Simulation summary

- Sn2Ge3Pb7 (P3m1): DFT (r2SCAN) density 7.424 g/cm³, mean distance to the nearest neighbour 2.797 Å, lattice constant a 4.588 Å, lattice constant c 23.39 Å, mean distance from the Pb site to its 4 nearest neighbours 2.907 Å
- germanium selenide (GeSe), freestanding sheet, +2.25% in-plane biaxial strain: DFT (LDA) theoretical smallest direct gap 0.829 eV
- LuYTa2O8 (C2): SevenNet-l3i5+D3(BJ) (machine-learned potential) formation energy -3.3 eV per atom
- ZrTeO5 (Pmn21), with the lattice vectors of ZrWO5: DFT-PBEsol mean distance to the nearest neighbour 1.921 Å, mean distance from the Te site to its 6 nearest neighbours 1.938 Å
- ideal beta-cristobalite germanium dioxide: DFT-PBE theoretical smallest direct gap 1.859 eV [measured: GeO2 (rutile, P42/mnm): band gap = 4.6 eV (single crystal, spectroscopic ellipsometry)]
- rutile TiO2 (P42/mnm), -1% biaxial strain in the (001) plane: r²SCAN+D3(BJ) lowest optical phonon at the zone centre (negative if imaginary) 92.39 cm⁻¹, mean electronic relative permittivity 7.028, long-wavelength refractive index (mean over directions) 2.651, birefringence (extraordinary less ordinary index) 0.194 [measured: unstrained TiO2 (P42/mnm): electronic permittivity = 6.34 (average over crystal directions); unstrained TiO2 (rutile, P42/mnm): refractive index = 2.6 (single crystal, at 1000 nm), size of the birefringence = 0.287 (at 589 nm)]
- InAlAsBi (R3m): DFT-PBEsol density 5.915 g/cm³, mean distance to the nearest neighbour 2.576 Å, lattice constant a 4.398 Å, lattice constant c 21.41 Å, mean distance from the Bi site to its 4 nearest neighbours 2.756 Å
- alpha-NaMnO2 (C2/m): DFT-PBE (remark: not the ground state) mean distance from the Mn site to its 4 nearest neighbours 1.930 Å